Formula & Space group & Case & Method & Remark & net spin moment [μB per atom] & experiment \\
\hline
Fe$_{5}$Co$_{3}$B$_{4}$ & No. 8 & - & DFT (LDA) & doubtful & 0.79 & - \\
EuPbTi$_{2}$O$_{6}$ & No. 123 & - & DFT (PBEsol) & - & 0.68 & - \\
Ti$_{4}$Al$_{3}$Ru & No. 229 & - & DFT (PBE) & - & 0.00 & - \\
CsLiCoF4 & P4/mmm & at 4.5 GPa & r2SCAN+rVV10 & doubtful & 0.00 & - \\
CoTi & No. 221 & constrained to the CoFe lattice & DFT (PBEsol) & - & 0.00 & - \\
MnZnS$_{2}$ & No. 8 & +0.75% (001) biaxial strain & DFT (PBE) & - & 0.00 & - \\
Tl$_{2}$NiSnTe$_{4}$ & No. 121 & - & DFT (LDA) & - & 0.02 & - \\
Co$_{2}$Pt$_{2}$SiGe & No. 156 & - & LDA (VWN) & - & 0.14 & - \\
MgFeF$_{4}$ & No. 65 & - & DFT (PBEsol) & - & 0.67 & - \\
Ba$_{2}$FeTaO$_{6}$ & No. 123 & -2% (001) biaxial strain & DFT (PBE) & not the ground state & 0.40 & - \\
Ba2TiMnO6 & P4/mmm & on the lattice of Ba2ZrMnO6 & hybrid DFT (HSE06) & - & 0.32 & - \\
NaCrSe$_{2}$ & No. 12 & under 1 GPa & mBJ & not the ground state & 0.00 & NaCrSe2 (R-3m) at ambient pressure: saturation moment per atom = 0.75 μB (single crystal, in a saturating field, 2 K, SQUID magnetometry) \\
CoAu$_{3}$ & No. 221 & - & DFT (PBE) & not the ground state & 0.43 & - \\
Mo$_{2}$VSnS$_{8}$ & No. 187 & - & HSEsol & - & 0.09 & - \\
BiNiWO$_{6}$ & No. 12 & - & PBE+U & - & 0.18 & - \\
LaMn$_{2}$Li$_{3}$ & No. 191 & uniaxially strained by -1.2% along [1$\bar{1}$00] & DFT (PBEsol) & - & 0.00 & - \\
K$_{2}$TlVF$_{6}$ & No. 225 & - & DFT (PBE) & - & 0.20 & - \\
CuFeOS & Pm & - & BLYP & - & 0.00 & - \\
B2 CoFe & Pm-3m & - & LAK & - & 2.44 & saturation moment per atom = 2.35 μB (CsCl type (B2), atomically ordered) \\
Ba$_{2}$VO$_{4}$ & No. 14 & - & PBE+U & - & 0.14 & - \\
Lu$_{2}$Mn$_{12}$P$_{7}$ & No. 6 & - & DFT (PBE) & - & 0.23 & - \\
Co$_{2}$PtNi & No. 12 & +3.6% biaxial (001) strain at constant perpendicular cell length & DFT (PBE) & - & 1.14 & - \\
Mn$_{2}$PI & No. 187 & - & HSEsol & not the ground state & 2.41 & - \\
EuZnSi & No. 71 & +0.8% (100) biaxial strain & DFT (PBEsol) & - & 2.33 & - \\
CeTe3 & - & sheet, +2% biaxial strain in its plane & WC & - & 0.16 & - \\
FeRhNi$_{2}$ & No. 225 & constrained to the FeCoNi$_{2}$ lattice & DFT (PBE) & doubtful: the run may have ended in a false, metastable or unconverged electronic or spin state & 0.00 & - \\
Fe$_{2}$Ni$_{3}$ & No. 166 & - & DFT (PBEsol) & doubtful & 1.35 & Fe0.4Ni0.6 (alloy, Fm-3m): saturation moment per atom = 1.45 μB \\
VO$_{2}$ & No. 14 & - & DFT (PBEsol) & - & 0.33 & - \\
CrZn$_{2}$Te$_{3}$ & No. 44 & under 6 GPa & DFT (PBE) & - & 0.67 & - \\
HfFeCoNi & No. 25 & - & WC & - & 0.90 & - \\
TaNbMn2Ru4 & R-3m & -3% biaxial strain in the (0001) plane & DFT (PBE) & - & 1.01 & - \\
MnCdCl4 & - & sheet & DFT (PBEsol) & - & 0.83 & - \\